Computed values

When Sn2Au2Sr (P4/nmm, #129) is calculated with r2SCAN meta-GGA, the mass density is 9.48 g/cm³, the E_compound − E_competing phases is -31 meV/atom, the cohesive energy (E_coh) is 3.62 eV/atom and the DOS at the Fermi level is 0.36 per eV per atom.
We ran an optimally tuned hybrid (PBE-based) on AgCd2GaS4 (Pmn21) and found that its tuned short-range Fock exchange fraction α is 27.9 % and its quadratic spread of the Wannier function used to tune the functional is 2.56 Å².
We ran r2SCAN meta-GGA on BaCaFeN2 (C2/m) and found that its shear modulus μ is 25 GPa and its elastic modulus is 66 GPa.
When the (010) Ni5Ge3 surface (C2/c, #15) (spin polarization neglected) is calculated with r2SCAN meta-GGA, the electron work function is 4.77 eV.
We ran r2SCAN+rVV10 on Bi2PbCs2 (Ibam, #72) and found that its heat of formation is -0.36 eV/atom.
When the (010) pyroxene MnCaGe2O6 surface is calculated with r2SCAN+U, the surface energy per unit area is 0.87 J/m2.
We ran HSE06 hybrid DFT on Mn2La2O3Se2 (I4/mmm, #139) and found that its theoretical smallest direct gap is 3.04 eV and its theoretical band gap in the presence of spin-orbit coupling is 2.50 eV. Measurements on Mn2La2O3Se2 (I4/mmm) find an optical gap of 1.38 eV (powder, absorption onset).
When Li2SnS3 (C2/c) is calculated with r2SCAN+rVV10, the mass density is 3.53 g/cm³, the E_compound − E_competing phases is -23 meV/atom and the cohesive energy (E_coh) is 3.72 eV/atom. When Li2SnS3 (C2/c) is measured, the density is 3.507 g/cm³ (monoclinic, X-ray density).
We ran r2SCAN meta-GGA on the (001) surface of MgPd2Sn2 (Pmmn) and found that its adsorption energy of intact CO2 (r²SCAN) is -1.01 eV.
When SrSCl (Immm, #71) is calculated with PBEsol ΔSCF, scaled to measurement, the predicted lowest Ce³⁺ 4f → 5d excitation energy is 2.97 eV.
When MoSi2-type AlAu2 is calculated with r2SCAN+rVV10, the mass density is 14.39 g/cm³, the cohesive energy (E_coh) is 4.09 eV/atom and the DOS at the Fermi level is 0.22 per eV per atom.
When MgCdZn2S4 (I-42m) is calculated with r2SCAN meta-GGA, the mass density is 3.79 g/cm³, the E_compound − E_competing phases is 25 meV/atom and the cohesive energy (E_coh) is 3.28 eV/atom.
We ran r2SCAN+rVV10 on PbBa3Te4 (Pmmm, #47) and found that its cell volume per atom is 41.0 Å3/atom.
We ran RPBE on In3SbTe2 (Immm) (remark: on (103)) and found that its EDL capacitance calculated with the RPBE functional is 14.4 μF/cm² and its PZC (RPBE) is -0.53 V.
We ran the study of a defect (r2SCAN, against HSE06's band edges, with one trapped carrier's self-interaction removed) on potassium on the cadmium site in ordered Cd0.8Zn0.2S (R3m, #160) and found that its defect formation energy at mid-gap under the most favorable growth conditions is 1.71 eV.
When NaGa(SeO4)2 (C2/m) is calculated with r2SCAN+rVV10, the theoretical electronic band gap is 3.48 eV.
We ran r2SCAN+rVV10 on IrAsSe (P213, #198) and found that its mass density is 10.89 g/cm³, its E_compound − E_competing phases is 8 meV/atom and its cohesive energy (E_coh) is 5.07 eV/atom. Experimentally, IrAsSe (pyrite type, Pa-3) has a density of 10.97 g/cm³ (298 K, X-ray density).
When a neutral vacant palladium site in hexagonal palladium silicide (Pd-rich growth conditions) is calculated with r2SCAN meta-GGA, the defect formation enthalpy ΔHf is 1.56 eV.
When the (001) surface of Tl2Pb2Te3 (C2/c) is calculated with r2SCAN+rVV10 (remark: perhaps lowered by a distortion), the surface energy per unit area is 0.30 J/m2.
We ran r2SCAN+rVV10, against HSE06's band edges on iron on the germanium site in GeAs4Se7 (P-3m1, #164) and found that its donor transition level below the conduction band minimum is 0.34 eV and its trap depth of the deepest defect level, relative to the nearest band edge is 0.34 eV.
When Sc4TeS2 (R-3m, #166) is calculated with r2SCAN meta-GGA (remark: the magnetic order is undecided), the net spin moment is 0.03 Bohr magnetons per atom.
When tialite (aluminum titanate) is calculated with TASK, the theoretical electronic band gap is 3.83 eV.
We ran a fit to the RPA's screening (on r2SCAN's bands) on Ti3MgLa2Ca2O12 (P1, #1) and found that its range-separation parameter is 1.44 Å⁻¹.
We ran r2SCAN, under hydrostatic pressure on Sn2Ni2NbSc (I-42d, #122) and found that its bulk modulus from hydrostatic compression is 131 GPa.
When interstitial He in CuGa5O8 (F-43m) is calculated with r2SCAN meta-GGA, the binding energy of a single interstitial He atom is -1.39 eV, the excess volume of the cell with one added He atom over the pristine cell is 3.3 Å³ and the He-induced change in net cell magnetic moment (one atom added) is 0.12 μB.
We ran r2SCAN+rVV10 on CdBaCl4 (P4/nbm, #125) and found that its heat of formation is -2.20 eV/atom.
When Al5La3O12 garnet is calculated with derived from HSE06+D3, and from the study of self-trapping (r2SCAN, with the carrier's self-interaction removed), with any spin-orbit correction, the theoretical conduction band minimum relative to the small hole polaron level, with any spin-orbit correction to Eg is 3.38 eV.
We ran MS2 on the nitrogen interstitial in B2 ZnRh and found that its binding energy of a single interstitial N atom is -2.15 eV, its excess volume of the cell with one added N atom over the pristine cell is 9.5 Å³ and its N-induced change in net cell magnetic moment (one atom added) is 0.61 μB.
We ran r2SCAN+rVV10 on MoCd7Hg8Te8S8 (P1, #1) and found that its net spin moment is 0.00 Bohr magnetons per atom.
We ran r2SCAN+U on Mg2CoTa2O8 (C2/c) and found that its heat of formation is -2.89 eV/atom.
We ran r2SCAN meta-GGA on Ni3LaGe2 (P63/mmc, #194) and found that its heat of formation is -0.58 eV/atom.
When the (112) Al2Zn2Pm surface (I4/mmm, #139) is calculated with RPBE, the E_ads(N) from RPBE is -0.54 eV.